Calculated properties

| Formula | Space group | Case | Theory | Remark | Result | observed |
|---|---|---|---|---|---|---|
| SrVOF4 | Fdd2 | - | PBE+U | - | a-axis length 7.913 Å; b-axis length 27.14 Å; unit-cell edge length c 7.244 Å | - |
| Cu5AuSn2 | Amm2 | -0.5% biaxial strain in the (010) plane | PET-OMAD-S (machine-learned potential) | - | V/N 14.7 Å³/atom | - |
| InHgS | P4/mmm | - | LDA | - | V/N 25.9 Å³/atom | - |
| LiFeMn2O6 (lithium iron manganese oxide) | R3 | - | PBEsol | - | total magnetic moment per atom 0.10 μB per atom | - |
| PtZnGa2 | P-3m1 | - | PBE | - | ρ 9.135 g/cc; average nearest-neighbour interatomic distance 2.589 Å; a-axis length 4.033 Å; unit-cell edge length c 5.161 Å; ⟨d⟩ from the Ga site to its 6 NNs 2.665 Å | - |
| Mo3S4Se2 | P-3m1 | - | PBEsol | - | DOS(E_F) 0.444 states/eV per atom | - |
| ZrTiO4 | P21/m | +0.75% biaxial strain in the (100) plane | SevenNet-l3i5 (machine-learned potential) | - | V/N 11.5 Å³/atom | - |
| ScAlO3 | C2/m | +4.5% biaxial strain in the (001) plane | rigid-ion Morse (force field) | - | V/N 11.6 Å³/atom | unstrained ScAlO3 (Pnma): volume = 9.30 Å³/atom (293 K, diffraction) |
| WMoTe4 | P-3m1 | - | vdW-DF-cx | - | V/N 25.4 Å³/atom | - |
| Mn2ZnS3 | Immm | +4.5% uniaxial strain along [001] | PBEsol | not the ground state | total magnetic moment per atom 1.46 μB per atom | - |
| InGa3Al2As6 | P3m1 | - | PBEsol | - | formation energy per atom -0.31 eV per atom | - |
| zirconium diselenide | P4_2/nmc | - | SevenNet-0+D3(BJ) (machine-learned potential) | - | V/N 23.2 Å³/atom | - |
| wurtzite GaAs | P63mc | +2.4% uniaxial strain along [11-20] | PBE | - | a-axis length 4.069 Å; unit-cell edge length c 6.680 Å; ρ 4.940 g/cc; average nearest-neighbour interatomic distance 2.496 Å; shortest Ga–neighbor distance in the first coordination shell 2.496 Å; maximum first-shell bond length around gallium 2.517 Å | unstrained GaAs (F-43m): density = 5.318 g/cm³ (298 K); unstrained GaAs (P63mc): a = 3.989, c = 6.564 Å (powder) |
| cubic perovskite barium titanate | - | +1.5% uniaxial strain along [001] | PET-MAD-S 1.6 (machine-learned potential) | - | strain-induced change in total energy 2.119 meV/atom; uniaxial tensile stress (negative in compression) 3.503 GPa | - |
| niobium monoxide | Pm-3m | - | MACE-MPA-0 (machine-learned potential) | without LO-TO splitting | highest Γ-point phonon frequency 449 1/cm | - |
| 1T-tin diselenide | - | +1.5% uniaxial strain along [11-20], other dimensions held | MACE-MPA-0+D3(BJ) (machine-learned potential) | - | lowest zone-centre optic mode frequency (negative when imaginary) 115.3 1/cm | - |